First-principles data

1. InGa₃Al₂N₆ in Cm, no. 8: DFT-PBE effective mass of electrons 0.19 m_0
2. HgMgSe2 in P63mc: PBE0 calculated minimum direct band gap 1.797 eV
3. cubic GeTiO₃: hybrid DFT (HSE06) calculated minimum direct band gap 3.175 eV
4. Ti2Co3Al3 in P-4m2, -1.5% biaxial strain in the (001) plane: DFT-PBE out-of-plane strain ε⊥ for the (001) orientation 1.613 %
5. ordered Si₀.₂₅Ge₀.₇₅C in P4̄3m, no. 215, +2% [001] uniaxial strain: PBE0@PBE calculated minimum direct band gap 2.998 eV
6. diamond (carbon): DFT-PBEsol average high-frequency dielectric constant 5.796, direction-averaged n(0) 2.408, extraordinary minus ordinary refractive index 0.000 [experiment: electronic permittivity 5.7, refractive index 2.419 (diamond, 298 K); C (graphite, P63/mmc): size of the birefringence 0.5 (single crystal)]
7. Ba₃MgSn₄O₁₂ in Pmm2, no. 25: DFT-PBE (remark: doubtful) direction-averaged hole mass mh (harmonic mean) 2.244 m_0
8. Ga4PAs2Sb in Amm2: LAK calculated electronic band gap 0.48 eV
9. Zr₂Nb₃C₂N₃ in Cm, no. 8, +4.5% [100] uniaxial strain: DFT-PBEsol a 10.97 Å, unit cell dimension b 3.151 Å, lattice constant c 7.764 Å, ρ 7.594 g/cc, average nearest-neighbor distance 2.208 Å, shortest C nearest-neighbour distance 2.162 Å
10. AuCu2 in Fm-3m: DFT (LDA) near-Fermi-level density of states (DOS, window half-width ≈ 0.2 eV) 0.284 states/eV per atom, average electron speed at the Fermi level 8.763 10⁵ m/s
11. HgSbSe₂ in R3̄m, no. 166: DFT-PBE ρ 7.517 g/cc, average nearest-neighbor distance 2.953 Å, a 4.186 Å, lattice constant c 20.97 Å, average Se-site bond length (6 nearest neighbors) 2.984 Å
12. ordered Sn₀.₂Si₀.₈C in R3m, no. 160: DFT (LDA) (remark: doubtful: it includes the strain energy of another functional's geometry) formation energy 0.07 eV/atom
13. GaAs (gallium monoarsenide): hybrid DFT (HSE06) calculated electronic band gap 0.92 eV [experiment: band gap 1.43 eV (sphalerite, at Γ)]
14. TiSiCSn in Pmm2, no. 25: DFT-PBEsol magnetic moment per atom 0.28 Bohr magnetons per atom
15. Ir₂PtRuSi₄ in Pm, no. 6: MACE-MPA-0 (machine-learned potential) minimum optical phonon frequency ω_min at the Γ point (imaginary modes negative) 73.12 cm⁻¹
16. Ni₃Ag₃Sn₂ in Pmm2, no. 25: DFT-PBEsol a 4.433 Å, unit cell dimension b 5.670 Å, lattice constant c 4.849 Å, ρ 10.04 g/cc, average nearest-neighbor distance 2.706 Å, shortest Ni nearest-neighbour distance 2.647 Å